tetragonal Sn<sub>13</sub>C (I-4m2, no. 119), at p = 4 GPa; r²SCAN; cell length a 4.382 Å; c-axis lattice parameter 43.71 Å; mass per unit volume 6.155 g/cm3; avg. NN distance r<sub>NN</sub> 2.667 Å; shortest center-to-vertex distance in the Sn coordination polyhedron 2.389 Å; maximum distance from Sn to its first-shell neighbors 2.764 Å
Cu2ZnSnS4 (I-4), at 8 GPa; HSE06; cell length a 5.282 Å; c-axis lattice parameter 10.57 Å; mass per unit volume 4.950 g/cm3; avg. NN distance r<sub>NN</sub> 2.269 Å; shortest center-to-vertex distance in the S coordination polyhedron 2.249 Å; maximum distance from S to its first-shell neighbors 2.371 Å; vs observed: Cu2ZnSnS4 (I-4) at ambient pressure: a = 5.434, c = 10.838 Å (single crystal, off-stoichiometric, Cu/(Zn+Sn)=0.99, Zn/Sn=0.90); Cu2ZnSnS4 (tetragonal, I-4) at ambient pressure: density = 4.6 g/cm³
zircon-type scandium vanadate (I4<sub>1</sub>/amd, no. 141), +1% equibiaxial strain in (001); HSE06; cell length a 6.857 Å; c-axis lattice parameter 6.069 Å; mass per unit volume 3.722 g/cm3; avg. NN distance r<sub>NN</sub> 1.774 Å; shortest center-to-vertex distance in the V coordination polyhedron 1.696 Å; maximum distance from V to its first-shell neighbors 1.696 Å; vs observed: unstrained ScVO4 (I41/amd): a = 6.78, c = 6.135 Å (powder), density = 3.6 g/cm³
tetragonal Sn<sub>3</sub>SeTe<sub>2</sub> (I4/mmm, no. 139), at p = 3 GPa; r²SCAN; cell length a 4.347 Å; c-axis lattice parameter 18.40 Å; mass per unit volume 6.593 g/cm3; avg. NN distance r<sub>NN</sub> 3.011 Å; shortest center-to-vertex distance in the Sn coordination polyhedron 2.946 Å; maximum distance from Sn to its first-shell neighbors 3.150 Å
orthorhombic Sc<sub>3</sub>HfCo<sub>4</sub> (Pmmm, no. 47), FM; GGA-PBEsol; cell length a 3.095 Å; b 4.360 Å; c-axis lattice parameter 8.724 Å; mass per unit volume 7.746 g/cm3; avg. NN distance r<sub>NN</sub> 2.646 Å
Mo4Cu3 (Fmmm), +1.2% uniaxial strain along [001]; r²SCAN; cell length a 3.349 Å; b 3.919 Å; c-axis lattice parameter 29.80 Å; mass per unit volume 9.754 g/cm3; avg. NN distance r<sub>NN</sub> 2.578 Å; shortest center-to-vertex distance in the Mo coordination polyhedron 2.578 Å
tetragonal LaPd<sub>2</sub>Al<sub>2</sub> (P4/nmm, no. 129); GGA-PBEsol; cell length a 4.392 Å; c-axis lattice parameter 9.976 Å; mass per unit volume 7.003 g/cm3; avg. NN distance r<sub>NN</sub> 2.664 Å; shortest center-to-vertex distance in the Al coordination polyhedron 2.483 Å; maximum distance from Al to its first-shell neighbors 2.542 Å; vs observed: a = 4.439, c = 9.915 Å (tetragonal CaBe2Ge2 type, powder X-ray diffraction)
trigonal YGeTaO<sub>6</sub> (P312, no. 149), -2% equibiaxial strain in (0001); r²SCAN; cell length a 5.002 Å; c-axis lattice parameter 4.971 Å; mass per unit volume 6.761 g/cm3; avg. NN distance r<sub>NN</sub> 1.944 Å; shortest center-to-vertex distance in the O coordination polyhedron 1.890 Å; maximum distance from O to its first-shell neighbors 1.977 Å
tetragonal CdSn<sub>3</sub>O<sub>4</sub> (I4mm, no. 107); r2SCAN+D3(BJ); cell length a 5.376 Å; c-axis lattice parameter 9.139 Å; mass per unit volume 6.695 g/cm3; avg. NN distance r<sub>NN</sub> 2.187 Å
rhombohedral LiH<sub>3</sub>N<sub>3</sub>C<sub>3</sub>Se<sub>3</sub>Cl (R3m, no. 160); HSE06+D3; cell length a 8.979 Å; c-axis lattice parameter 10.89 Å; mass per unit volume 2.361 g/cm3; avg. NN distance r<sub>NN</sub> 1.417 Å; shortest center-to-vertex distance in the H coordination polyhedron 1.018 Å; maximum distance from H to its first-shell neighbors 1.018 Å
CaAuAl (Pnma); r²SCAN; cell length a 7.300 Å; b 4.505 Å; c-axis lattice parameter 7.760 Å; mass per unit volume 6.873 g/cm3; avg. NN distance r<sub>NN</sub> 2.785 Å; vs observed: a = 7.282, b = 4.503, c = 7.789 Å (X-ray diffraction, on the paper's own axes)
ZrNbSe4 (P2/m); r2SCAN+rVV10; cell length a 6.213 Å; b 3.624 Å; c-axis lattice parameter 6.310 Å; mass per unit volume 5.844 g/cm3; avg. NN distance r<sub>NN</sub> 2.627 Å; angle β between the conventional lattice vectors a and c 90.21 deg
Magnéli phase Ti<sub>9</sub>O<sub>17</sub>, -2% equibiaxial strain in (010); r²SCAN; cell length a 5.406 Å; b 7.188 Å; c-axis lattice parameter 14.44 Å; mass per unit volume 4.393 g/cm3; avg. NN distance r<sub>NN</sub> 1.898 Å; shortest center-to-vertex distance in the O coordination polyhedron 1.821 Å; vs observed: Ti9O17 (P-1): a = 5.524 Å (X-ray diffraction, on the paper's own axes)
Cu4I3Cl (P-43m); r²SCAN; cell length a 5.864 Å; mass per unit volume 5.521 g/cm3; avg. NN distance r<sub>NN</sub> 2.465 Å; shortest center-to-vertex distance in the Cl coordination polyhedron 2.389 Å; maximum distance from Cl to its first-shell neighbors 2.389 Å
trigonal Ni<sub>4</sub>Cu<sub>5</sub>Sn<sub>3</sub> (P3m1, no. 156), -0.5% equibiaxial strain in (11-20); r²SCAN; cell length a 4.212 Å; c-axis lattice parameter 10.28 Å; mass per unit volume 9.504 g/cm3; avg. NN distance r<sub>NN</sub> 2.547 Å; shortest center-to-vertex distance in the Cu coordination polyhedron 2.535 Å; maximum distance from Cu to its first-shell neighbors 2.956 Å
CrIr3Ru2 (Amm2); r²SCAN; cell length a 4.278 Å; b 2.705 Å; c-axis lattice parameter 14.05 Å; mass per unit volume 16.96 g/cm3; avg. NN distance r<sub>NN</sub> 2.631 Å
orthorhombic Hf<sub>2</sub>TiVO<sub>8</sub> (Pmm2, no. 25); r²SCAN; cell length a 3.832 Å; b 3.904 Å; c-axis lattice parameter 10.02 Å; mass per unit volume 6.466 g/cm3; avg. NN distance r<sub>NN</sub> 1.963 Å; shortest center-to-vertex distance in the Hf coordination polyhedron 1.995 Å
InGaAl4Sb4As2 (Cm, no. 8); HSE06; cell length a 22.31 Å; b 4.285 Å; c-axis lattice parameter 7.444 Å; mass per unit volume 4.600 g/cm3; avg. NN distance r<sub>NN</sub> 2.572 Å; angle β between the conventional lattice vectors a and c 109.5 deg
hexagonal Sn<sub>4</sub>C<sub>2</sub>TeSe (P-6m2, no. 187), at p = 3 GPa; r²SCAN; cell length a 3.700 Å; c-axis lattice parameter 13.26 Å; mass per unit volume 7.450 g/cm3; avg. NN distance r<sub>NN</sub> 2.601 Å; shortest center-to-vertex distance in the C coordination polyhedron 2.480 Å; maximum distance from C to its first-shell neighbors 2.481 Å
anti-ReO3 cuprous nitride; HSE06; cell length a 3.818 Å; mass per unit volume 6.105 g/cm3; avg. NN distance r<sub>NN</sub> 1.909 Å; vs observed: a = 3.81 Å (D0_9), density = 6.12 g/cm³ (cubic, calculated (X-ray) density)
trigonal Ge<sub>3</sub>Cl<sub>2</sub>Br<sub>4</sub> (P-3m1, no. 164), +2.4% equibiaxial strain in (0001); r2SCAN+rVV10; cell length a 4.048 Å; c-axis lattice parameter 18.06 Å; mass per unit volume 3.942 g/cm3; avg. NN distance r<sub>NN</sub> 2.771 Å; shortest center-to-vertex distance in the Ge coordination polyhedron 2.705 Å; maximum distance from Ge to its first-shell neighbors 2.826 Å
β-Mn-type Mo<sub>3</sub>Al<sub>2</sub>C, uniaxial strain ε = +1.6% along [111]; r²SCAN; cell length a 6.875 Å; mass per unit volume 7.233 g/cm3; avg. NN distance r<sub>NN</sub> 2.286 Å; shortest center-to-vertex distance in the Al coordination polyhedron 2.550 Å; mean lateral strain ε<sub>lat</sub> -0.401 %; vs observed: unstrained Mo3Al2C (P4132): a = 6.863 Å (polycrystal, X-ray Rietveld refinement)
orthorhombic SrCaZnP<sub>2</sub> (Cmc2<sub>1</sub>, no. 36); HSE06; cell length a 4.156 Å; b 16.21 Å; c-axis lattice parameter 6.971 Å; mass per unit volume 3.608 g/cm3; avg. NN distance r<sub>NN</sub> 2.673 Å; shortest center-to-vertex distance in the P coordination polyhedron 2.454 Å
tetragonal Mn<sub>2</sub>Mo<sub>3</sub>Pt<sub>2</sub>Ni<sub>3</sub> (P4/mmm, no. 123); GGA-PBEsol; cell length a 2.677 Å; c-axis lattice parameter 18.44 Å; mass per unit volume 12.11 g/cm3; avg. NN distance r<sub>NN</sub> 2.588 Å; shortest center-to-vertex distance in the Mo coordination polyhedron 2.611 Å; maximum distance from Mo to its first-shell neighbors 2.765 Å
RuNi4 (Immm); r²SCAN; cell length a 2.523 Å; b 3.542 Å; c-axis lattice parameter 12.43 Å; mass per unit volume 10.04 g/cm3; avg. NN distance r<sub>NN</sub> 2.456 Å
orthorhombic Ag<sub>3</sub>CuRu<sub>2</sub> (Amm2, no. 38), -0.75% equibiaxial strain in (001); r²SCAN; cell length a 4.635 Å; b 2.700 Å; c-axis lattice parameter 14.77 Å; mass per unit volume 10.59 g/cm3; avg. NN distance r<sub>NN</sub> 2.696 Å; shortest center-to-vertex distance in the Ru coordination polyhedron 2.689 Å
SrCa2Ga4 (Immm); GGA-PBEsol; cell length a 4.228 Å; b 4.544 Å; c-axis lattice parameter 18.54 Å; mass per unit volume 4.164 g/cm3; avg. NN distance r<sub>NN</sub> 2.814 Å
orthorhombic FeC<sub>4</sub>O<sub>4</sub> (Ibam, no. 72), uniaxial strain ε = -2% along [100]; r2SCAN+rVV10; cell length a 6.482 Å; b 13.68 Å; c-axis lattice parameter 5.431 Å; mass per unit volume 2.316 g/cm3; avg. NN distance r<sub>NN</sub> 1.222 Å; shortest center-to-vertex distance in the O coordination polyhedron 1.151 Å
CoRuP2 (P21/m); r²SCAN; cell length a 5.193 Å; b 3.331 Å; c-axis lattice parameter 5.797 Å; mass per unit volume 7.351 g/cm3; avg. NN distance r<sub>NN</sub> 2.259 Å; angle β between the conventional lattice vectors a and c 90.08 deg
CoCu6 (Fmmm); r²SCAN; cell length a 2.781 Å; b 4.038 Å; c-axis lattice parameter 28.49 Å; mass per unit volume 9.138 g/cm3; avg. NN distance r<sub>NN</sub> 2.452 Å
rhombohedral Al<sub>6</sub>C<sub>3</sub>N<sub>2</sub> (R-3m, no. 166), at p = 3 GPa; r²SCAN; cell length a 3.236 Å; c-axis lattice parameter 40.00 Å; mass per unit volume 3.103 g/cm3; avg. NN distance r<sub>NN</sub> 1.889 Å; shortest center-to-vertex distance in the Al coordination polyhedron 1.808 Å; maximum distance from Al to its first-shell neighbors 1.994 Å; vs observed: Al6C3N2 (R-3m) at ambient pressure: a = 3.248, c = 40.03 Å (X-ray diffraction), density = 3.04 g/cm³
orthorhombic HfTa<sub>2</sub>NiSi<sub>4</sub> (Pmm2, no. 25), at p = 3 GPa; GGA-PBEsol; cell length a 3.724 Å; b 6.657 Å; c-axis lattice parameter 4.715 Å; mass per unit volume 10.11 g/cm3; avg. NN distance r<sub>NN</sub> 2.446 Å; average distance from the Hf site to its 10 nearest neighbors 2.865 Å